DFT results

With r2SCAN, we obtain for ScIr3B2(21-30) (space group No. 191) a surface energy σ of 2.33 J/m^2.

With r2SCAN, we obtain for hexagonal Mg3BN3 (anion: N) a hydrolysis energy (forming NH3) of -2.74 eV per H₂O.

With r²SCAN+rVV10, we obtain for a v_Cu⁰ center in Cu2MgSnTe4 (space group No. 121) a total magnetic moment change ΔM upon vacancy formation of 0.00 μ_B.

With r2SCAN, we obtain for Gd3NiSi2 (space group No. 62) a V/N of 22.4 Å³ per atom. Measurements on it find a volume of 22.32 Å³/atom (diffraction).

With HSE06, we obtain for InAsSe (space group No. 62) a calculated E_g of 1.34 eV.

With r2SCAN, we obtain for a v_O⁰ center in Ag2O3 (space group No. 43) (O-rich chemical potentials) a ΔE_f of 0.44 eV.

With r2SCAN, we obtain for ScPd5Se (space group No. 123) a K_0 of 142 GPa.

Calculations on SrLaGa4(10-13) (space group No. 191) with r2SCAN yield a WF of 3.35 eV.